First-principles data

Formula & Space group & System & Theory & Remark & Result & experiment \\
\hline
L10 GaTi & P4/mmm & - & r²SCAN+rVV10 & - & atomic volume 15.3 Å^3/atom & - \\
Al$_{4}$Co$_{2}$Mn & R$\bar{3}$m & - & r²SCAN & - & mass density 5.05 g/cm3; decomposition energy ΔE$_{d}$ (compound minus competing phases) 22 meV/atom; cohesive energy E$_{c}$ 4.27 eV/atom; DOS at E$_{F}$ 0.33 per eV per atom & - \\
Na$_{4}$Li$_{5}$B$_{3}$O$_{9}$ & C2/c & - & HSE & - & computed bandgap 5.80 eV & - \\
HgDy$_{4}$S$_{2}$ & Cmcm & - & r²SCAN & - & mass density 8.88 g/cm3; decomposition energy ΔE$_{d}$ (compound minus competing phases) 2 meV/atom; DOS at E$_{F}$ 0.63 per eV per atom & - \\
Ti$_{2}$GeC MAX phase & - & - & r²SCAN & - & Allen-Dynes logarithmic average frequency ω$_{ln}$ calculated with the r2SCAN functional 24.6 meV; r2SCAN London penetration depth λ$_{L}$ in the clean limit 49 nm; r2SCAN superconducting coherence length in the clean limit 2860 nm; twice the first moment of the Eliashberg function α²F(ω) in r2SCAN 466 meV² & - \\
V3Cr2Ga & P-3m1 & - & GGA-PBEsol & - & incompressibility 214 GPa & - \\
Cu2MnSiTe4 & I-42m & (001) surface & r²SCAN & - & E$_{vac}$ − E$_{VBM}$ 5.01 eV & - \\
orthorhombic perovskite yttrium scandate & - & - & r²SCAN & - & magnetic moment 0.00 μB/atom & - \\
InBiSeS$_{2}$ & Pnma & - & r²SCAN & - & magnetic moment 0.00 μB/atom & - \\
Gd$_{3}$BO$_{3}$S$_{3}$ & P$\bar{1}$ & - & r²SCAN & the magnetic order is undecided & magnetic moment 0.00 μB/atom & - \\
NiMnSc2O6 & R3 & - & r²SCAN+U & the magnetic order is undecided & magnetic moment 0.10 μB/atom & - \\
Cr9FeB6 & I4/m & - & r²SCAN & - & incompressibility 240 GPa & - \\
anticotunnite lithium oxide & - & - & r²SCAN & - & mass density 2.19 g/cm3; decomposition energy ΔE$_{d}$ (compound minus competing phases) 89 meV/atom; cohesive energy E$_{c}$ 3.89 eV/atom & Li2O (Fm-3m): density = 2.013 g/cm³ (given as specific gravity); Li2O (cubic, Fm-3m): cohesive energy = 4.04 eV per atom (atomization enthalpy at 298 K, thermochemical cycle) \\
ZnBa$_{2}$O$_{3}$ & Pnma & - & r²SCAN & - & mass density 6.26 g/cm3; decomposition energy ΔE$_{d}$ (compound minus competing phases) 26 meV/atom; cohesive energy E$_{c}$ 4.77 eV/atom & - \\
GaCoMn & P$\bar{3}$m1 & - & r²SCAN & - & atomic volume 12.7 Å^3/atom & - \\
rock-salt neodymium antimonide & - & - & r²SCAN & 4f moments left out & magnetic moment 0.00 μB/atom & saturation moment per atom = 1.405 μB (single crystal, in a saturating field, 1.8 K, high-field magnetization) \\
ZnCa$_{2}$N$_{2}$ & I4/mmm & - & r²SCAN & - & atomic volume 15.9 Å^3/atom & volume = 16.26 Å³/atom (diffraction) \\
ZrCaP$_{2}$ & R$\bar{3}$m & - & HSE & - & computed bandgap 0.00 eV & - \\
Au7ZnAl2 & I4/mmm & (102) surface & r²SCAN & - & surface energy γ 0.86 J m⁻² & - \\
Sn$_{4}$RuMn & I422 & - & r²SCAN & the magnetic order is undecided & largest atomic magnetic moment 3.55 μ_B; magnetization 0.00 T; absolute value of the spin polarization at E$_{F}$ 0.00 %; magnetic energy difference ΔE = E$_{other}$ − E$_{FM}$ (lowest-energy other order) -1 meV per magnetic atom & - \\
BiInS2 & P21/m & (11-1) surface & r²SCAN & - & E$_{vac}$ − E$_{VBM}$ 5.10 eV & - \\
SnMg$_{2}$SiN$_{4}$ & I$\bar{4}$2m & - & r²SCAN & - & modulus of rigidity 87 GPa; E 221 GPa & - \\
WZn$_{3}$N$_{4}$ & Pmn2$_{1}$ & (230) surface plane & r²SCAN & - & surface energy γ 1.07 J m⁻² & - \\
Ir$_{3}$Fe$_{13}$ & P4/mmm & - & r²SCAN & - & mass density 10.85 g/cm3; decomposition energy ΔE$_{d}$ (compound minus competing phases) -3 meV/atom; cohesive energy E$_{c}$ 5.26 eV/atom; DOS at E$_{F}$ 0.42 per eV per atom & - \\
TlCrS2 & R3m & - & r²SCAN & - & incompressibility 64 GPa & - \\
Cs2ZrSe3 & Cmcm & - & HSE & - & computed bandgap 2.14 eV & - \\
PbRb$_{2}$S$_{2}$ & P2$_{1}$/c & - & r²SCANh & - & computed minimum direct band gap 2.43 eV; computed E$_{g}$^SOC 2.25 eV; mass density 4.09 g/cm3; decomposition energy ΔE$_{d}$ (compound minus competing phases) 5 meV/atom & - \\
RbSeS$_{4}$ & P$\bar{1}$ & - & r²SCAN+rVV10 & - & modulus of rigidity 7 GPa; E 18 GPa & - \\
Ba$_{2}$PBr & R$\bar{3}$m & - & diffusion Monte Carlo on cohesion (with LDA's fixed nodes, against r²SCAN+rVV10) & - & DMC correction to the cohesive energy -0.23 eV/atom & - \\
Al$_{2}$SiSe & I$\bar{4}$2d & - & r²SCAN & - & incompressibility 65 GPa & - \\
YBiB$_{2}$O$_{6}$ & R$\bar{3}$ & - & r²SCAN & - & average potential for lithium uptake down to 1.5 V 2.36 V; Li storage capacity down to 1.5 V 194 mAh/g; ΔV/V$_{0}$ after Li uptake to a lower cutoff of 1.5 V 28 %; share of the capacity that could be charge-compensated by complete reduction of bismuth 100 % & - \\
Cs$_{3}$OCl & Pnma & - & HSE & - & computed bandgap 2.89 eV & - \\